- FeNi5P in P4/mmm, Mn_Fe defect, site fraction 1/4: r2SCAN D(E) averaged from about 0.4 eV below to about 0.4 eV above EF 0.486 states/eV per atom, spin polarization ratio near the Fermi energy -17.64 %, net spin magnetic moment per cell 19.83 Bohr magnetons, max. atomic spin moment ms 3.877 Bohr magnetons
- VNi in P4/mmm: PBEsol (remark: without LO-TO splitting) maximum zone-center phonon frequency (no LO-TO splitting) 283 cm⁻¹
- Y166 in P6/mmm, Fe_Mn defect, site fraction 1/18: r2SCAN+rVV10 (remark: doubtful: it includes the strain energy of another functional's geometry) substitution energy 0.23 eV
- V4Pd in Fmmm, (010) surface, 6.4 Å film: HSE06 computed band-gap energy 0.00 eV
- RbZn2BO3Br2 in R32: r2SCAN+D4 computed maximum gap around the Fermi energy 4.324 eV, computed electronic gap between occupied and empty levels 4.324 eV; vs experiment: optical gap 5.79 eV (UV absorption edge)
- CrSn4Se8 in R-3m, Va_Sn (q = 0) defect (site 1 of 2), 26 atoms/cell: PBEsol mean outward NN displacement Δr around the defect -0.014 Å, largest atomic shift in the host crystal 0.131 Å
- Cd4ZnTe5 in I-4: PBEsol atomic volume 32.8 A^3/atom
- Ba3Sr3Mg2 in Immm, (100) surface, 8.9 Å film: r2SCAN surface energy γ 0.38 J/m^2